Calculated properties

Calculations on monoclinic AlGaTe₃ in #9 (under biaxial strain of +1% in the (100) plane) with PET-OMat-S (machine-learned potential) yield an average volume per atom of 33.8 Å3/atom.
Calculations on ZrSi2CGe2 in Imm2 (-1.5% biaxial strain in the (100) plane) with r²SCAN (remark: doubtful) yield an E(ε) − E(0) of 2.992 meV per atom.
With rVV10, we obtain for monoclinic Al₂IBr in #12 a formation energy from the elements of -0.65 eV per atom.
Calculations on cubic Nb₂Ru₆B in #225 with WC yield a computed band gap E_g of 0.00 eV.
With WC, we obtain for trigonal Ba₂Ag in #164 a DOS within ~0.2 eV of E_F of 0.768 states/eV per atom, a Fermi velocity averaged over the Fermi surface of 4.548 10⁵ m/s, a Drude plasma energy ħω_p averaged over directions of 3.230 eV, a basal-plane Drude plasma energy ħω_p of 3.103 eV, a Drude ħω_p (c-axis component) of 3.470 eV and an orientation-averaged ρλ product of 23.32 10⁻¹⁶ Ω m².
With r²SCAN, we obtain for orthorhombic Cs₂PdS₂ in #71 an average volume per atom of 29.4 Å3/atom.
Calculations on rhombohedral BaLa₂Fe in #160 with rev-vdW-DF2 yield a DOS within ~0.2 eV of E_F of 1.009 states/eV per atom and a Fermi velocity averaged over the Fermi surface of 2.279 10⁵ m/s.
Calculations on tetragonal TiTaWRu in #99 with HSE yield a computed band gap E_g of 0.00 eV.
With GGA-PBEsol, we obtain for trigonal HgAs₂O₆ in #162 (remark: without LO-TO splitting) a maximum zone-center phonon frequency (no LO-TO splitting) of 704 cm⁻¹.
Calculations on B27 titanium monosilicide with GGA-PBEsol yield a lowest optical phonon frequency at Γ (imaginary shown as negative) of 171.0 cm⁻¹.
With r2SCAN+rVV10, we obtain for trigonal SnPbSi₂Te₆ in #149 a formation energy from the elements of -0.21 eV per atom.
With r²SCAN, we obtain for rhombohedral ZnCd₄Se₅ in #160 a formation energy from the elements of -0.76 eV per atom.
With GGA-PBEsol, we obtain for tetragonal B₂PAs in #115 (under 8 GPa) (remark: doubtful) an ε(0) of 9.8.
Calculations on Pt6AuSb in Fm-3m with SCAN+rVV10 yield a DOS within ~0.2 eV of E_F of 0.794 states/eV per atom.
Calculations on rhombohedral TlHF₂ in #166 (ε = +1% along [0001], all other strain components zero) with r²SCAN yield a lowest optical phonon frequency at Γ (imaginary shown as negative) of 47.05 cm⁻¹, an average ε_∞ of 2.362, a polarization-averaged long-wavelength refractive index of 1.537 and an optical birefringence (extraordinary minus ordinary) of -0.021.
Calculations on orthorhombic Cu₂In in #63 with HSE yield an average volume per atom of 15.4 Å3/atom.
Calculations on B1 barium telluride with M08-HX yield a computed band gap E_g of 4.27 eV.
With PET-OMat-S (machine-learned potential), we obtain for tetragonal Ti₄TaCo₃ in #123 (-0.8% [110] uniaxial strain) (remark: without LO-TO splitting) a maximum zone-center phonon frequency (no LO-TO splitting) of 303 cm⁻¹.
With HSE, we obtain for monoclinic sodium zirconate in #15 (constrained to the Na₂TiO₃ lattice) a computed smallest direct gap of 5.592 eV.
Calculations on orthorhombic barium trisulfide in #41 with PET-OMAD-S (machine-learned potential) yield an average volume per atom of 27.4 Å3/atom. In the lab, BaS3 (P21212) shows a volume of 24.16 Å³/atom (diffraction).
Calculations on AuIn3As2Te2 in P-4m2 (+2.25% shear strain between [110] and [001]) with PET-OMat-S (machine-learned potential) yield a lowest optical phonon frequency at Γ (imaginary shown as negative) of 23.70 cm⁻¹.
With rVV10, we obtain for triclinic Nb₂O₂I₃Br in #1 a computed band gap E_g of 0.72 eV.
With SOGGA11-X, we obtain for Co2SbAsSe2 in P21 a computed band gap E_g of 3.16 eV.
With HSE, we obtain for Ca3Cd6BiSb2 in C2/m a formation energy from the elements of -0.42 eV per atom.
Calculations on D022 niobium trialuminide (-1% [100] uniaxial strain) with HSE yield a computed band gap E_g of 0.00 eV. As measured, unstrained NbAl3 (phase not stated) has a band gap of 0 eV (metallic, no gap).
With HSE12s, we obtain for tetragonal Ti₂FeIr₂PdAl₂ in #115 (under biaxial strain of -2% in the (001) plane) a magnetic moment of 0.28 μB per atom.
Calculations on Ge3Si7 in Imm2 (+1% uniaxial strain along [010], other dimensions held) with r²SCAN (remark: without LO-TO splitting) yield a maximum zone-center phonon frequency (no LO-TO splitting) of 499 cm⁻¹. When Ge3Si7 (alloy, Fd-3m) is measured, the highest zone-centre phonon is 499 cm⁻¹ (film, Raman).
With r2SCAN+rVV10, we obtain for Zr3Co4Ge4 in Immm (-2.4% biaxial strain in the (001) plane, other dimensions held) a DOS within ~0.4 eV of E_F of 0.624 states/eV per atom, an E(ε) − E(0) of 23.85 meV per atom and an average in-plane stress (σ_xx + σ_yy)/2 (tensile > 0) of -11.62 GPa.
With PET-OMAD-S (machine-learned potential), we obtain for rhombohedral In₃Ga₂As₄Bi in #160 an elastic stiffness coefficient c44 of 18.90 GPa, a Poisson's ratio (Voigt–Reuss–Hill average) of 0.320, a polycrystalline longitudinal elastic wave velocity v_l of 3.596 km s⁻¹, a polycrystalline shear wave velocity of 1.849 km s⁻¹ and a θ_D from the mean sound velocity of 203.8 K.
With GGA-PBEsol, we obtain for orthorhombic Zr₅Cd in #65 (remark: doubtful: the average over energy may be far from the value at the Fermi level itself, and can even change the other way) a DOS within ~0.2 eV of E_F of 1.119 states/eV per atom.
With r²SCAN, we obtain for rhombohedral AuCuF₆ in #148 ([0001]–[112̄0] shear strain: +4.5%) an E(ε) − E(0) of 2.597 meV per atom and a shear stress σ_s of 1.343 GPa.
With r²SCAN, we obtain for tetragonal MgZr in #129 a ρ_ab (phonon-limited, 300 K) of 16.74 μΩ-cm, a phonon-limited electrical resistivity ρ_c at 300 K of 29.40 μΩ-cm, a dimensionless electron–phonon coupling λ_el-ph of 0.354 and a 300 K electron mean free path of 11.01 nm.